Task: estimate the SevenNet-0 (machine-learned potential) result for As₄Ge₃ [No. 220].
Answer: V/N 22.9 Å^3/atom

Task: estimate the PET-OMAD-S (machine-learned potential) result for In₃Li [No. 221].
Answer: V/N 22.4 Å^3/atom

Q: What does GGA-PBE give for ordered Cd₀.₈Hg₀.₂Se [No. 82]?
A: The V/N is 30.5 Å^3/atom.

Task: estimate the optB88-vdW result for zinc blende indium bismuthide (ε_biax = -0.8% in the (110) plane).
Answer: V/N 40.5 Å^3/atom
Experimentally, unstrained InBi (P4/nmm) has a volume of 29.88 Å³/atom (diffraction).